Crystal	Symmetry	Case	observed	Method	Remark	Ionization energy [eV]
In3Te2S	-	sheet	-	HSE06@PBE	-	6.0
rhombohedral BiAsSeTe₂	R3m	2D form, 2L	-	r2SCAN meta-GGA	doubtful	4.9
gamma-indium(II) selenide	R3m	2D form, 3L	-	DFT (PBE)	-	5.5
gallium monophosphide	-	(110) facet, 9.7 Å thick layer	ionisation energy 6.01 eV ((110) face)	DFT-LDA	-	5.4